Computed values

HgCdSSe (R3m, no. 160), uniaxially strained by -0.5% along [0001]; MACE-MPA-0 (machine-learned potential) (remark: without LO-TO splitting); highest phonon wavenumber at q = 0 (without LO–TO splitting): 239 cm⁻¹
LiNa5S6 (Amm2, no. 38), under 2 GPa pressure; PET-OMat-S+D3(BJ) (machine-learned potential) (remark: without LO-TO splitting); highest phonon wavenumber at q = 0 (without LO–TO splitting): 461 cm⁻¹
TiSrO2Se (Pmm2, no. 25); DFT-LDA (remark: without LO-TO splitting); highest phonon wavenumber at q = 0 (without LO–TO splitting): 765 cm⁻¹
NiHfSi (F-43m, no. 216); PET-OMat-S+D3(BJ) (machine-learned potential) (remark: without LO-TO splitting); highest phonon wavenumber at q = 0 (without LO–TO splitting): 318 cm⁻¹
Ge5Si (P3m1), +0.75% biaxial strain in the (11-20) plane; MACE-MPA-0 (machine-learned potential) (remark: without LO-TO splitting); highest phonon wavenumber at q = 0 (without LO–TO splitting): 338 cm⁻¹
niobium arsenide (NbAs) (I41md, no. 109); PET-OMat-S+D3(BJ) (machine-learned potential) (remark: without LO-TO splitting); highest phonon wavenumber at q = 0 (without LO–TO splitting): 288 cm⁻¹; vs observed: highest zone-centre phonon 268 cm⁻¹ (at room temperature, by Raman spectroscopy, on a single crystal)
arsenic (As), 2D form; rev-vdW-DF2 (remark: without LO-TO splitting); highest phonon wavenumber at q = 0 (without LO–TO splitting): 305 cm⁻¹
CoNiSi2 (P4/mmm), -3.6% biaxial strain in the (100) plane, other dimensions held; DFT (PBEsol) (remark: without LO-TO splitting); highest phonon wavenumber at q = 0 (without LO–TO splitting): 454 cm⁻¹